Calculated properties

W2MnS4Se2 [P3m1] by PBEsol+SOC (remark: not the ground state) => net magnetization 0.16 μB/atom
MgTe [P42/mnm], at 0.5 GPa by r2SCAN => cell length a 7.741 Å, c 4.634 Å, crystallographic density D_x 3.633 g/cm³, mean nearest-neighbor separation 2.768 Å, shortest Mg–X distance (X in the first shell) 2.768 Å, d_max from Mg to its first coordination shell 2.805 Å [experiment: MgTe (wurtzite, P63mc) at ambient pressure: density 3.86 g/cm³ (calculated (X-ray) density)]
Ge₂Si [I4₁/amd] by PET-OMat-S (machine-learned potential) => volume 22.5 Å³/atom
MgZn₂O₃ [I4/mmm], +0.8% (001) biaxial strain by r2SCAN => cell length a 3.032 Å, c 12.65 Å, crystallographic density D_x 5.798 g/cm³, mean nearest-neighbor separation 2.103 Å, shortest Zn–X distance (X in the first shell) 2.116 Å, d_max from Zn to its first coordination shell 2.144 Å
RuAsSe [P2₁/c] by mTASK => calculated smallest direct gap 1.191 eV
Ba₄PtPd [C2/m] by HSE06 => volume 46.8 Å³/atom
InGa3Sb3As [Pmm2], +1.5% uniaxial strain along [100], other dimensions held by HSE06 => calculated bandgap energy 0.22 eV
ZnHgSn₂As₄ [I4̄] by PBEsol+SOC (remark: doubtful: it includes the strain energy of another functional's geometry) => formation energy -0.08 eV atom⁻¹
Y₂N [I4₁/amd] by vdW-DF-cx => calculated bandgap energy 0.00 eV
La2PdCu3 [Pmm2] by PET-OMat-S (machine-learned potential) (remark: without LO-TO splitting) => maximum zone-center phonon frequency (no LO-TO splitting) 199 1/cm
Ge₃Si [P4̄m2], under uniaxial strain of +3% in the [001] direction by r2SCAN => strain-induced change in total energy 7.010 meV per atom, longitudinal stress in uniaxial tension (+) or compression (−) 3.561 GPa
Pb₂SnSTe₂ [P3̄m1] by EV93 => m_h* (harmonic average over directions) 0.117 m₀
Ga₂Al₃As₅ [Cm], -2.4% strain along the [100] axis, no transverse cell relaxation by GFN1-xTB (tight binding) => strain-induced change in total energy 4.697 meV per atom, longitudinal stress in uniaxial tension (+) or compression (−) -2.822 GPa
CdBeSe₂ [I4̄2d] by r2SCAN => C13 51.28 GPa, C33 79.48 GPa, C44 39.25 GPa, ν (Hill average) 0.301, aggregate compressional wave velocity V_P 4.464 km/s, polycrystalline shear wave velocity 2.383 km/s
TaPt [P4/nmm] by PET-OMat-S (machine-learned potential) => bulk modulus B 226 GPa
ZrNi2Si2 [I4/mmm], -0.75% biaxial strain in the (110) plane by PET-OMat-S (machine-learned potential) => volume 13.7 Å³/atom [experiment: unstrained ZrNi2Si2 (I4/mmm): volume 13.61 Å³/atom (diffraction)]
CrGe4 [Im-3m] by PBEsol+SOC => mean density of states in a window of roughly ±0.2 eV centred on E_F 0.638 states/eV per atom, largest on-site spin moment 1.577 μ_B, maximum absolute site-resolved orbital moment m_orb 0.012 μ_B
ScAuO2 [R-3m], +1% biaxial strain in the (0001) plane by SCAN+rVV10 => volume 13.9 Å³/atom
LiNaGa₂S₄ [I4̄] by PBEsol => m_h* (harmonic average over directions) 0.677 m₀, G_Hill 15.04 GPa, E_Hill 40.23 GPa, C11 71.13 GPa, C12 29.34 GPa, C13 36.87 GPa
HfZrSi [P6₃/mmc] by HSE06 => frequency of the lowest Γ-point optical mode (negative values denote imaginary frequencies) 92.14 1/cm
MgZrTiO₅ [Cmc2₁], at 8 GPa by r2SCAN => frequency of the lowest Γ-point optical mode (negative values denote imaginary frequencies) 104.1 1/cm, one-third of the trace of the high-frequency dielectric tensor 4.165, directionally averaged long-wavelength refractive index 2.041
CaIrSn₃ [I4mm] by PBEsol => frequency of the lowest Γ-point optical mode (negative values denote imaginary frequencies) 46.68 1/cm
Ti₃MoNi₂ [P4/mmm] by PET-OMat-S (machine-learned potential) => volume 14.4 Å³/atom
NbPt₂ [P6/mmm], at 12 GPa by rSCAN => mean density of states in a window of roughly ±0.2 eV centred on E_F 1.080 states/eV per atom, mean magnitude of the group velocity on the Fermi surface 4.634 10⁵ m/s